Simulation summary

BaSrCa2P2O (I4mm), [001] axis strained uniaxially by -0.5% by DFT-r2SCAN => frequency of the lowest Γ-point optical mode (negative values denote imaginary frequencies) 82.09 cm-1
Be4TeO7 (F-43m) by DFT-r2SCAN => frequency of the lowest Γ-point optical mode (negative values denote imaginary frequencies) 178.2 cm-1, directionally averaged lattice thermal conductivity κ_L at 300 K 65.99 W/mK, directionally averaged lattice thermal conductivity at 300 K without isotope scattering 69.63 W/mK
SrHgSn (P63mc), +2% uniaxial strain along [0001], other dimensions held by DFT-r2SCAN => frequency of the lowest Γ-point optical mode (negative values denote imaginary frequencies) 42.44 cm-1
rhombohedral LaAlO3 (R-3c), (0001) in-plane biaxial strain of -1.5% by r²SCAN+D3(BJ)-ATM => frequency of the lowest Γ-point optical mode (negative values denote imaginary frequencies) -59.16 cm-1, mean electronic dielectric constant ε_∞ 4.428, directionally averaged long-wavelength refractive index 2.104, signed birefringence (n_ε − n_ω) -0.006 [expt.: unstrained LaAlO3 (R-3c): refractive index 2 (at 1240 nm, spectroscopic ellipsometry); unstrained LaAlO3 (perovskite, R-3c): electronic permittivity 4.51 (single crystal, FTIR reflectivity with factorized TO-LO fit)]
In3Ga4P6As (R3m), (0001) in-plane biaxial strain of -1.5% by MACE-MPA-0+D3(BJ) (machine-learned potential) => frequency of the lowest Γ-point optical mode (negative values denote imaginary frequencies) 31.79 cm-1
Ca2Zn3La (P4/mmm) by SevenNet-0 (machine-learned potential) => frequency of the lowest Γ-point optical mode (negative values denote imaginary frequencies) 54.47 cm-1
B20 NiSi (P213), +2.4% uniaxial strain along [001] by vdW-DF2 => frequency of the lowest Γ-point optical mode (negative values denote imaginary frequencies) 64.86 cm-1
Ta2MoNi (P4/mmm) by DFT-HSE06 => frequency of the lowest Γ-point optical mode (negative values denote imaginary frequencies) 93.10 cm-1
BaAl2TiO6 (R-3) by DFT-PBEsol => frequency of the lowest Γ-point optical mode (negative values denote imaginary frequencies) 69.52 cm-1, mean electronic dielectric constant ε_∞ 3.712, directionally averaged lattice thermal conductivity κ_L at 300 K 6.119 W/mK, lattice thermal conductivity perpendicular to the c axis at 300 K 7.197 W/mK, κ_L along the c axis at 300 K 3.963 W/mK, directionally averaged lattice thermal conductivity at 300 K without isotope scattering 6.145 W/mK
Cu2MgSiTe4 (I-42m) by DFT-PBEsol => frequency of the lowest Γ-point optical mode (negative values denote imaginary frequencies) 44.01 cm-1
BaSrAg (I4mm) by DFT-HSE06 => frequency of the lowest Γ-point optical mode (negative values denote imaginary frequencies) 52.76 cm-1
Rb2CdO2 (Ibam), on the lattice of Rb2ZnO2 by DFT-PBEsol => frequency of the lowest Γ-point optical mode (negative values denote imaginary frequencies) 45.84 cm-1, mean electronic dielectric constant ε_∞ 3.795, directionally averaged long-wavelength refractive index 1.948
LiTaIrAl (F-43m) by DFT-PBEsol => frequency of the lowest Γ-point optical mode (negative values denote imaginary frequencies) 172.5 cm-1, mean electronic dielectric constant ε_∞ 20.84, directionally averaged lattice thermal conductivity κ_L at 300 K 36.53 W/mK, directionally averaged lattice thermal conductivity at 300 K without isotope scattering 36.81 W/mK, directionally averaged long-wavelength refractive index 4.566, signed birefringence (n_ε − n_ω) 0.000
YSeF (P6_3/mmc) by DFT-r2SCAN => frequency of the lowest Γ-point optical mode (negative values denote imaginary frequencies) 103.5 cm-1, directionally averaged lattice thermal conductivity κ_L at 300 K 5.197 W/mK, lattice thermal conductivity perpendicular to the c axis at 300 K 4.982 W/mK, κ_L along the c axis at 300 K 5.626 W/mK, directionally averaged lattice thermal conductivity at 300 K without isotope scattering 5.316 W/mK
ordered Sr0.5Ba0.5O (I4_1/amd) by DFT-r2SCAN => frequency of the lowest Γ-point optical mode (negative values denote imaginary frequencies) 90.99 cm-1, directionally averaged lattice thermal conductivity κ_L at 300 K 2.869 W/mK, lattice thermal conductivity perpendicular to the c axis at 300 K 2.907 W/mK, κ_L along the c axis at 300 K 2.792 W/mK, directionally averaged lattice thermal conductivity at 300 K without isotope scattering 2.871 W/mK
NbWSe3Te (P3m1) by BEEF-vdW => frequency of the lowest Γ-point optical mode (negative values denote imaginary frequencies) 11.90 cm-1